Computed values

cubic Laves phase ZrMn2 / PBEsol / C44: 46.31 GPa / largest on-site spin moment: 0.776 μB / ν_VRH: 0.388 / polycrystalline longitudinal elastic wave velocity v_l: 5.738 km/s / aggregate shear-wave velocity V_S: 2.455 km/s / Debye temperature (elastic): 344.1 K
GeSi2N4 [R3m, rhombohedral], +2.4% biaxial strain parallel to (11-20) / LDA / unit cell dimension a: 5.641 Å / cell parameter along the c axis: 14.00 Å / density: 4.852 g/cm^3 / average nearest-neighbor distance: 1.857 Å / shortest center-to-vertex distance in the N coordination polyhedron: 1.795 Å / longest center-to-vertex distance in the N coordination polyhedron: 1.994 Å
Ge11Si [Cm, monoclinic] / rev-vdW-DF2 (remark: doubtful: it includes the strain energy of another functional's geometry) / E_form: 0.01 eV per atom
Pd5AlI2, sheet / PBEsol / frequency of the lowest Γ-point optical mode (negative values denote imaginary frequencies): 60.68 1/cm
Ni6MnO8 [R-3m, rhombohedral] / PBEsol / largest on-site spin moment: 2.739 μB
α-Ge3N4, +2% biaxial strain parallel to (10-10) / PBEsol / elastic strain energy: 10.06 meV atom⁻¹ / mean in-plane stress σ_∥ (positive = tensile): 6.361 GPa
LaMnPO [P4/nmm], at 4 GPa / r2SCAN / unit cell dimension a: 4.005 Å / cell parameter along the c axis: 8.667 Å / density: 5.753 g/cm^3 / average nearest-neighbor distance: 2.383 Å; vs observed: LaMnPO (P4/nmm) at ambient pressure: a = 4.054, c = 8.834 Å (quoted from Nientiedt et al. 1997)
rock-salt NaI, -1.2% biaxial strain parallel to (001) / MACE-MPA-0 (machine-learned potential) / elastic strain energy: 1.053 meV atom⁻¹ / mean in-plane stress σ_∥ (positive = tensile): -0.417 GPa
Hf2ZrTiO8 [P-42m, tetragonal], +1.5% [100] uniaxial strain / PBEsol / cell parameter along the c axis: 5.018 Å / density: 8.096 g/cm^3 / average nearest-neighbor distance: 1.987 Å / shortest center-to-vertex distance in the Ti coordination polyhedron: 1.862 Å / longest center-to-vertex distance in the Ti coordination polyhedron: 1.862 Å / avg. transverse strain ε_T: -0.403 %
Sn2GeSi [Pmm2, orthorhombic], -0.75% biaxial strain parallel to (001) / PBEsol / density of electronic states g(E) within roughly 0.2 eV on either side of the Fermi level: 0.064 states/eV per atom / elastic strain energy: 1.039 meV atom⁻¹ / mean in-plane stress σ_∥ (positive = tensile): -0.714 GPa
SnGeSe4 [I-4, tetragonal], +1.5% biaxial strain parallel to (001) / WC (remark: doubtful: it relaxed to a cell whose proportions differ from the given one's by over 8%) / electron effective mass: 0.19 m₀
Pt2NiAg2Cu7 [Pmm2], +2% biaxial strain in the (001) plane, other dimensions held / SevenNet-l3i5 (machine-learned potential) / elastic strain energy: 10.61 meV atom⁻¹ / mean in-plane stress σ_∥ (positive = tensile): 5.965 GPa
WSiC2 [P63mc], -1.5% uniaxial strain along [11-20] / optB88-vdW / density of electronic states g(E) within roughly 0.2 eV on either side of the Fermi level: 0.366 states/eV per atom
Mn2SbPb [P-6m2, hexagonal], +2% biaxial strain parallel to (0001) / PBE / unit cell dimension a: 4.218 Å / cell parameter along the c axis: 5.670 Å / density: 8.341 g/cm^3 / average nearest-neighbor distance: 2.793 Å / shortest center-to-vertex distance in the Pb coordination polyhedron: 2.835 Å / longest center-to-vertex distance in the Pb coordination polyhedron: 2.835 Å
K2MoCl3Br3 [R3m, rhombohedral] / MACE-MPA-0 (machine-learned potential) (remark: without LO-TO splitting) / maximum zone-center phonon frequency (no LO-TO splitting): 299 1/cm
ZrTi2Zn2Sn2 [Fmmm, orthorhombic] / AM05 / calculated band gap: 0.00 eV
W2SSe3 [P3m1, trigonal] / rev-vdW-DF2 / calculated band gap: 0.88 eV
Na2HCl [R-3m, rhombohedral], +1% biaxial strain parallel to (0001) / PBEsol / out-of-plane strain ε_⊥ for the (0001) orientation: -0.601 %
Sn2ZrS5Se [P3m1, trigonal] / LDA / electron effective mass: 0.55 m₀
HfTi7Si8 [Fmmm] / r2SCAN / unit cell dimension a: 7.366 Å / b: 8.522 Å / cell parameter along the c axis: 15.14 Å / density: 5.160 g/cm^3 / average nearest-neighbor distance: 2.623 Å / shortest center-to-vertex distance in the Ti coordination polyhedron: 2.591 Å
SmMn4Ge2 [Pnnm, orthorhombic] / PBE / volume per atom: 15.5 A^3/atom
Sr2TiPbO6 [P4/mmm, tetragonal] / PBE (remark: doubtful) / m_h* (harmonic average over directions): 0.533 m₀
InAs [P4/mmm, tetragonal] / HSEsol / calculated band gap: 0.00 eV; vs observed: InAs (zincblende, F-43m): band gap 0.35 eV (300 K)
HfTiS4 [P-3m1, trigonal], -2% biaxial strain parallel to (0001) / HSE06 / calculated band gap: 0.86 eV